At the HSEsol level, trigonal SrAg2SnSe4 (space group No. 152) shows a calculated VBM–CBM gap of 1.43 eV.
According to DFT-PBE, orthorhombic LaNi (space group No. 63) has a calculated VBM–CBM gap of 0.00 eV. In the lab, it shows a band gap of 0 eV (a metal, no gap).
At the hybrid DFT (HSE06) level, tetragonal LuO(SH) (space group No. 129) shows a calculated VBM–CBM gap of 4.03 eV.
According to hybrid DFT (HSE06), TlSe-type TlInS2 has a calculated VBM–CBM gap of 1.40 eV. Measurements on TlInS2 (layered, C2/c) find a band gap of 2.28 eV (fundamental absorption edge).
According to DFT (r2SCAN), G-phase Hf6Ni16Si7 has a calculated VBM–CBM gap of 0.00 eV.
According to r2SCAN+rVV10, Tl4SnSe3S (space group Cc) has a calculated VBM–CBM gap of 1.39 eV.
According to hybrid DFT (HSE06), trigonal BeMoO4 (space group No. 152) has a calculated VBM–CBM gap of 5.64 eV.
At the DFT (r2SCAN) level, tetragonal AlOCl (space group No. 87) shows a calculated VBM–CBM gap of 5.33 eV.